2H-SnS₂, nanosheet, 3 monolayers by HSE06@PBE -> calculated band-gap energy 2.27 eV; vs experiment: SnS2 (P-3m1): band gap 2.27 eV (monolayer)
bcc Fe [#229], neutral N interstitial, 32-site supercell, all Δμ = 0 relative to the elemental phases by DFT-PBEsol -> defect formation enthalpy ΔH_f 0.12 eV
HfZrCN [P3m1], (11-20) surface, 9.6 Å film by DFT (r2SCAN) (remark: doubtful: it includes the strain energy of another functional's geometry) -> surface formation energy 2.92 J m⁻²
δ-WN [P-6m2], (11-20) surface, 4.3 Å film by DFT-PBE -> surface formation energy 1.91 J m⁻²
α-Al by DFT-PBE -> bulk elastic modulus 78 GPa; vs experiment: bulk modulus 75.2 GPa (isothermal)
antifluorite Na₂Se(110) slab, slab thickness = 9.7 Å by HSE06@PBE -> EA 2.35 eV
Al3 As3 Ga2 Sb2(010) slab [#8], slab thickness = 4.2 Å by DFT-PBE -> EA 3.72 eV
Br1 I1 K1 Rb1 [#123] by SCAN -> calculated band-gap energy 4.53 eV
W2MoGeSi5 [Fmm2], (010) surface, 13.6 Å film by PET-MAD-S 1.6 (machine-learned potential) -> surface formation energy 2.30 J m⁻²
argutite (GeO₂) by DFT-PBE -> calculated largest energy gap near the Fermi level 1.200 eV, calculated HOMO-LUMO gap 1.200 eV; vs experiment: band gap 4.68 eV (rutile, 10 K, optical absorption)
Cd3 S1 Se2 [#8] by Stillinger-Weber (force field) -> V/N 26.7 A^3/atom
Hg1 Se1 Te1 Zn1 [#156], Te-site Sb, 1/9 substitution by HSE06+D3(BJ) -> M_tot per cell 2.997 μB, maximum site-projected spin moment 0.291 μB